Within DFT (r2SCAN), orthorhombic LiCaP [Pnma, No. 62] is found to have an average volume per atom of 19 Å³ per atom.
cubic Cu₄ZrTe₄ [P-43m, No. 215] was studied in r2SCAN+rVV10, where its average volume per atom equals 25 Å³ per atom.
cubic KNa₂Bi [Fm-3m, No. 225] was studied in r2SCAN+rVV10, where its average volume per atom equals 30 Å³ per atom.
Within DFT (r2SCAN), rhombohedral Na₃MoO₃F₃ [R3, No. 146] is found to have an average volume per atom of 13 Å³ per atom. In the lab, it shows a volume of 13.31 Å³/atom (diffraction).
I-copper tungsten sulfide was studied in r2SCAN+rVV10, where its average volume per atom equals 21 Å³ per atom.
Within r2SCAN+rVV10, orthorhombic Ba₂GeS [Pnma, No. 62] is found to have an average volume per atom of 32 Å³ per atom.
orthorhombic Cs₂(CN)(N₃) [Pnma, No. 62] was studied in DFT (r2SCAN), where its average volume per atom equals 25 Å³ per atom.
Within r2SCAN+rVV10, monoclinic Sc₂Zr₂OSe₆ [C2/m, No. 12] is found to have an average volume per atom of 24 Å³ per atom.
Within r2SCAN+rVV10, monoclinic Zr₂HS₃Br₃ [Cm, No. 8] is found to have an average volume per atom of 25 Å³ per atom.
tetragonal Li₃Sr₃H₇F₂ [P4/mmm, No. 123] was studied in DFT (r2SCAN), where its average volume per atom equals 11 Å³ per atom.
Within r2SCAN+rVV10, monoclinic LiSbS₂ [P2₁/m, No. 11] is found to have an average volume per atom of 23 Å³ per atom.
MgPtI6 [P312] was studied in optB86b-vdW, where its average volume per atom equals 36 Å³ per atom.
Within DFT (r2SCAN), triclinic La₇CoI₁₂ [P-1, No. 2] is found to have an average volume per atom of 43 Å³ per atom.
monoclinic Pr₂ScRhO₆ [P2₁/c, No. 14] was studied in DFT (r2SCAN), where its average volume per atom equals 13 Å³ per atom.
Within r2SCAN+rVV10, tetragonal Ca₃BiF₄ [P4/mmm, No. 123] is found to have an average volume per atom of 17 Å³ per atom.
Within DFT (r2SCAN), tetragonal Tc₃Fe₂RuGe₂ [P-4m2, No. 115] is found to have an average volume per atom of 13 Å³ per atom.
Within r2SCAN+rVV10, monoclinic PbLa₂S₄ [Cc, No. 9] is found to have an average volume per atom of 24 Å³ per atom.
monoclinic Tl₂YSbS₄ [P2/c, No. 13] was studied in DFT (r2SCAN), where its average volume per atom equals 26 Å³ per atom.
Within DFT (r2SCAN), YSb2O4I [P4/mmm] is found to have an average volume per atom of 17 Å³ per atom.
hexagonal plumbous oxide [P6₃/mmc, No. 194] was studied in DFT (r2SCAN), where its average volume per atom equals 18 Å³ per atom. When PbO (P4/nmm) is measured, the volume is 19.64 Å³/atom (diffraction).
Within r2SCAN+rVV10, monoclinic metaboric acid [P2₁, No. 4] is found to have an average volume per atom of 7 Å³ per atom. In experiments on HBO2 (P21/c), the volume is 8.79 Å³/atom (183 K, diffraction).
Within r2SCAN+rVV10, rhombohedral RbNbBr₃Cl₃ [R3, No. 146] is found to have an average volume per atom of 29 Å³ per atom.
Within DFT (PBEsol), tetragonal LuPd₂Au [P4/mmm, No. 123] is found to have an average volume per atom of 17 Å³ per atom.
Within optB86b-vdW, monoclinic Ge₂BrCl₃ [Pc, No. 7] is found to have an average volume per atom of 28 Å³ per atom.